DFT (LDA) gives a neutral F vacancy in CsHgBiF6 (P312) (supercell size: 27 atoms) a computed largest Eg near the Fermi energy of 1.756 eV and a computed energy of the lowest unoccupied state relative to the highest occupied state of 0.359 eV. optB86b-vdW predicts that Se-site Bi in BaAg2SiSe2Te2 (C2) (substituted fraction x = 1/8) (remark: doubtful: it includes the strain energy of another functional's geometry) has a ΔE_sub of 1.88 eV. r2SCAN+D3(BJ) predicts that PbZnSeTe (P3m1) has a formation enthalpy of -0.39 eV/atom. DFT-r2SCAN gives the (11-20) facet of Al4N3P (P3m1) (slab thickness = 6.5 Å) a surface formation energy of 1.08 J/m². DFT-r2SCAN predicts that N-site S (next to 1 C) in α-CoC4N6 (substituted fraction x = 1/24) has a net spin magnetisation per cell of 5 μB and a highest spin magnetic moment among all atomic sites of 1.499 μB. DFT (LDA) gives the (311) facet of fluorite-type PtIn2 (slab thickness = 3.8 Å) a density of states within about 0.2 eV of the Fermi energy of 0.721 states/eV per atom. HISS gives the (010) surface of Ba6Mg5Ag (Cmmm) (9.0 Å film) a computed band gap of 0.00 eV. PBEsol+DMFT predicts that Mg3V2O8 (R-3m) has a largest local d moment surviving at long times in the paramagnet of 0.049 μB and a max. d-shell μ_inst of 1.470 μB. DFT-r2SCAN predicts that Be2ZnCdSTe3 (C2) has a harmonic average of the effective mass of holes over crystal directions of 0.330 m0 and a formation energy referenced to the Pmm2 phases of Be2Cd2STe3 and Be2Zn2STe3 of 5.976 meV per atom. DFT-r2SCAN gives the neutral Bi self-interstitial in Ti6Bi2N (P-3m1) (vs. pure elements, 27 atoms/cell) a defect formation enthalpy ΔHf of 4.87 eV. DFT-PBEsol gives the (100) facet of EuRhSi3 (I4mm) (slab thickness = 6.2 Å) a work function φ of 4.00 eV. MS-B86bl predicts that the (001) facet of Sc3SeS2 (Immm) (slab thickness = 16.7 Å) has a work function φ of 2.71 eV. PET-OMAD-S (machine-learned potential) predicts that Y2ZrZn3 (P-3m1) has a C44 of 25.36 GPa, a polycrystalline Poisson's ratio ν (Hill average) of 0.318, a polycrystalline longitudinal elastic wave velocity vl of 4.226 km/s, an aggregate shear-wave velocity VS of 2.184 km/s and an elastic Debye temperature θD of 267.0 K. HISS gives the (001) facet of TlHgCl3 (Pnma) (slab thickness = 13.9 Å) a valence band maximum below the vacuum level of 7.30 eV. DFT-r2SCAN predicts that the (11-20) facet of PtNiO2 (R-3m) (slab thickness = 4.3 Å) (remark: not the ground state; doubtful: the cell isn't fully relaxed) has a work function φ of 4.71 eV. DFT-HSE06 gives a film with its surfaces parallel to the (001) planes of Ta3Mo (film thickness ~11 Å, {332}-oriented with respect to the parent cubic axes) a computed band gap of 0.00 eV. DFT-HSE06 gives a neutral Ir antisite on the Co site (next to 4 Si) in IrCo3Si2 (Pmc2_1) (vs. pure elements, 24 atoms/cell) (remark: doubtful: it includes the strain energy of another functional's geometry) a defect formation enthalpy ΔHf of -0.56 eV. DFT (LDA) gives As-site Ge in Al3P2As (P3m1) (substituted fraction x = 1/4) (remark: doubtful: the moment doesn't fit the electron count, so bands are partly filled on this k-mesh) a net spin magnetisation per cell of 0.554 μB and a highest spin magnetic moment among all atomic sites of 0.066 μB. MACE-MPA-0 (machine-learned potential) predicts that Fe4Ni5 (I4/mmm) has a formation enthalpy of -0.04 eV/atom. PBEsol+SOC gives the (10-10) surface of Li3SmBi2 (P-3m1) (4.1 Å film) a surface formation energy of 0.81 J/m². DFT-HSE06 predicts that the (100) facet of ScNbO4 (C2/m) (slab thickness = 12.3 Å) has a computed smallest valence-to-conduction band gap at the same k-point of 5.011 eV. In experiments on ScNbO4 (P2/c), the optical gap is 4.8 eV (from a fit with excitons, not a Tauc plot, at room temperature, by diffuse reflectance, on a powder). DFT-r2SCAN predicts that Au-site Ag (4-fold site) in BaAu3Ge (C2/m) (substituted fraction x = 1/18) has a cell length a of 9.266 angstrom, a b-axis length of 9.207 angstrom, a lattice parameter c of 5.519 angstrom, an average distance from the impurity site to the 4 nearest atoms of 2.781 angstrom and a ΔV_atom/V_atom of 0.147 %. DFT-PBEsol gives Br substituting for Mg in MgO2 (Pa-3) (1 in 8) a ΔE_sub of 9.08 eV. PBEsol+SOC gives UCuC2 (P4/nmm) a density of states within about 0.2 eV of the Fermi energy of 1.075 states/eV per atom, a highest spin magnetic moment among all atomic sites of 0.635 μB and a maximum magnitude of the site-projected orbital moment of 0.749 μB. DFT-HSE06 predicts that the (010) facet of CdGa4Bi4S (R3m) (slab thickness = 6.6 Å) has a valence band maximum below the vacuum level of 4.65 eV. DFT-HSE06 gives the (001) facet of Sr2PtI (P2_1/m) (slab thickness = 9.0 Å) (remark: doubtful: it includes the strain energy of another functional's geometry) a surface formation energy of 0.14 J/m². DFT-PBEsol gives the (10-10) surface of CrRhAs (P-62m) (16.6 Å film) (remark: not the ground state) a total magnetic moment per atom of 1.15 μB/atom. DFT-PBEsol predicts that the (010) surface of Rb3LaCl6 (C2/m) (8.0 Å film) has a computed band gap of 4.79 eV. r2SCAN+SOC gives the (110) facet of Y5IrZn4 (P4/mmm) (slab thickness = 4.9 Å) (remark: doubtful: it includes the strain energy of another functional's geometry) a surface formation energy of 1.17 J/m². MS2 gives N-site F (site 1 of 2) in anti-bixbyite Mg3N2 (substituted fraction x = 1/16) (remark: doubtful: it includes the strain energy of another functional's geometry) a ΔE_sub of -1.21 eV. DFT-PBEsol predicts that AlB2-type BaGa2 (P6/mmm) has a density of states within about 0.4 eV of the Fermi energy of 0.617 states/eV per atom. DFT-PBEsol gives the (110) facet of Ti5MoRu4 (P4/mmm) (slab thickness = 8.6 Å) a work function φ of 4.60 eV.